Calculated properties

At the GFN1-xTB (tight binding) level, Ge4Si3Ti (P-43m) shows a calculated minimum direct energy gap of 0.291 eV.
At the rev-vdW-DF2 level, AlB2P3 (Cmcm) (under 3 GPa) shows a longest B bond length in the first coordination shell of 1.903 Å and a relative change in volume ΔV/V_0 of -8.981 %.
According to DFT (PBEsol), AlAs6In6P (Cm) (+2% biaxial (010) strain at constant perpendicular cell length) has an energy relative to the unstrained structure of 8.844 meV per atom and a half-trace of the in-plane stress tensor (compression negative) of 2.555 GPa.
According to DFT (PBEsol), ZnSnO3 (R-3) (on the lattice of ZnGeO3) has a compression modulus of 311 GPa.
According to SevenNet-l3i5 (machine-learned potential), LaMn3Si2 (P6/mmm) has an elastic stiffness coefficient c44 of 64.20 GPa, a polycrystalline Poisson's ratio ν (Hill average) of 0.324, a polycrystalline longitudinal elastic wave velocity v_l of 5.017 km/s, a polycrystalline transverse sound velocity of 2.559 km/s and a Debye temperature derived from elastic moduli of 337.2 K.
According to PET-OMat-S (machine-learned potential), Ba2O6RuSn (P4/mmm) (under uniaxial strain of -2% in the [100] direction) has an atomic volume of 13.9 Å^3/atom.
According to r2SCAN meta-GGA, fluorite-type SnO2 (Fm-3m) has a modulus of rigidity (Hill average) of 68.22 GPa, an E_VRH of 186.1 GPa and an energy relative to the rutile phase of 280.5 meV per atom. Experimentally, SnO2 (P42/mnm) has a Young's modulus of 263 GPa (298 K). Experimentally, SnO2 (cassiterite (rutile structure), P42/mnm) has a shear modulus of 101.8 GPa (298 K, isotropic average).
At the PBE+D3(BJ) level, SrHBr (strontium hydride bromide) (P4/nmm) (remark: without LO-TO splitting) shows a highest Γ-point phonon frequency of 917 cm^-1.
According to r2SCAN meta-GGA, Ca2O6TaZr (P4/mmm) has a calculated E_g of 0.00 eV.
According to GFN1-xTB (tight binding), GeHfN8Si4 (I-4) (uniaxial [001] strain of +1.5%, laterally clamped) has an electron effective mass of 1.00 m0.
According to TASK, CdCl2-type nickel chloride (R-3m) has a largest local magnetic moment (spin contribution) of 1.631 μB. Measurements on it find an ordered moment of 2.11 μB (CdCl2 type, for Ni).
At the optB88-vdW level, rhombohedral germanium telluride shows an atomic volume of 29.7 Å^3/atom. In experiments on GeTe (Fm-3m), the volume is 27.16 Å³/atom (diffraction).
According to DFT (PBE), CsO6Os2 (Fd-3m) (+1.5% isotropic strain within the (001) plane) has an atomic volume of 15.2 Å^3/atom.
At the DFT (PBEsol) level, Ba2HgCdO4 (P4/mmm) shows a near-Fermi-level density of states (DOS, window half-width ≈ 0.2 eV) of 0.154 states/eV per atom.
According to PET-OMAD-S (machine-learned potential), AgLa (Pm-3m) has a compression modulus of 56 GPa. Experimentally, it has a bulk modulus of 48.9 GPa (270 K, from measured elastic constants).
According to DFT (PBEsol), CoCrO4Pt2 (P-1) (+2.4% isotropic strain within the (010) plane) has an atomic volume of 10.7 Å^3/atom.
At the r2SCAN+D3(BJ) level, bcc calcium shows a calculated E_g of 0.00 eV. In experiments on Ca (phase not stated), the band gap is 0 eV (metallic, no gap).
According to PET-OMAD-S+D3(BJ) (machine-learned potential), MgScSe2I (I-4m2) (at 6 GPa) has an atomic volume of 24.8 Å^3/atom.
At the r2SCAN meta-GGA level, N2VZr (P4/mmm) (remark: doubtful) shows a net magnetization of 0.51 Bohr magnetons per atom.
At the DFT (PBE) level, Ni (Fm-3m) shows an a-axis lattice constant of 3.518 Å, a theoretical density of 8.955 g/cc and a mean distance to the closest neighbouring atom of 2.487 Å. When it is measured, a = 3.52 Å (fcc, 298 K) and the density is 8.908 g/cm³ (ccp, 293 K).
According to DFT (PBEsol), Ba3N (P63/mcm) (remark: doubtful) has a cell length c of 6.895 Å and a mean distance to the closest neighbouring atom of 2.678 Å. When it is measured, a = 7.642, c = 7.05 Å (293 K).
According to r2SCAN meta-GGA, Fe3La2Ru3Si4 (P2/m) (under uniaxial strain of -1% in the [010] direction) has a near-Fermi-level density of states (DOS, window half-width ≈ 0.4 eV) of 0.565 states/eV per atom, a DOS spin polarization near E_F of -35.83 % and a largest local magnetic moment (spin contribution) of 2.014 μB.
According to DFT (PBE), Mg6S7Zn (R-3m) (-1.5% isotropic strain within the (0001) plane) has a calculated E_g of 1.81 eV.
At the PBE+D3(BJ) level, SnSSe (C2/m) shows a modulus of rigidity (Hill average) of 21.03 GPa and an E_VRH of 52.43 GPa.